{"formula": "double perovskite barium calcium tungsten oxide", "sg": "#225", "case": "+0.8% (001) biaxial strain", "xc": "DFT (PBEsol)", "strain energy [meV per atom]": 1.380, "avg. in-plane stress (+ = tension) [GPa]": 2.112}
{"formula": "MnFePd3Ni3", "sg": "Pmmm", "xc": "WC", "net magnetic moment μ [μB/atom]": 1.21}
{"formula": "Ni₂Si₃", "sg": "#164", "case": "using the Ni₂Ga₃ cell parameters", "xc": "DFT (PBE)", "theoretical band-gap energy [eV]": 0.00}
{"formula": "carborundum", "sg": "#187", "xc": "MACE-MPA-0 (machine-learned potential)", "bulk modulus K [GPa]": 142, "measured": "SiC (3C, F-43m): bulk modulus 218 GPa (XRD)"}
{"formula": "HgRuP₂", "sg": "#160", "case": "external pressure of 1.5 GPa", "xc": "DFT (PBE)", "DOS within ~0.2 eV of E_F [states/eV per atom]": 0.778, "average Fermi velocity [10⁵ m/s]": 3.805}
{"formula": "lead zirconate titanate 50/50", "sg": "#25", "xc": "r2SCAN meta-GGA", "remark": "doubtful: it includes the strain energy of another functional's geometry", "formation energy [eV per atom]": -2.68}
{"formula": "FePtNi₆", "sg": "#225", "xc": "DFT (PBE)", "formation energy [eV per atom]": -0.08}
{"formula": "polar orthorhombic zirconium oxide", "case": "-0.8% strain applied along the [001] axis", "xc": "DFT (PBE)", "static k value": 28.1, "measured": "unstrained ZrO2 (phase not stated): static permittivity 25"}
{"formula": "AgNi₂Sn", "sg": "#216", "xc": "DFT-LDA", "DOS within ~0.2 eV of E_F [states/eV per atom]": 0.629, "average Fermi velocity [10⁵ m/s]": 5.642}
{"formula": "Ta₄N", "sg": "#221", "xc": "r2SCAN meta-GGA", "DOS within ~0.2 eV of E_F [states/eV per atom]": 0.604}
{"formula": "ZnTiCSe", "sg": "#160", "xc": "DFT (PBE)", "bulk modulus K [GPa]": 54}
{"formula": "hcp Ni", "sg": "P63/mmc", "xc": "EAM (force field)", "mean atomic volume [A^3/atom]": 10.9, "measured": "Ni (Fm-3m): volume 10.94 Å³/atom (293 K, diffraction)"}
{"formula": "W₃Ag", "sg": "#10", "case": "-1% strain applied along the [010] axis", "xc": "PET-OMat-S (machine-learned potential)", "mean atomic volume [A^3/atom]": 16.4}
{"formula": "KCrH₃", "sg": "#221", "xc": "PET-OMat-S (machine-learned potential)", "remark": "without LO-TO splitting", "maximum zone-center phonon frequency (no LO-TO splitting) [cm-1]": 1012}
{"formula": "BSbO₄", "sg": "#82", "xc": "WC", "mean atomic volume [A^3/atom]": 13.2}
{"formula": "ScMn₅Sn₂C₂", "sg": "#139", "case": "+1.5% (110) biaxial strain", "xc": "DFT (PBE)", "lattice strain Δd/d_0 of the (110) planes [%]": -1.726}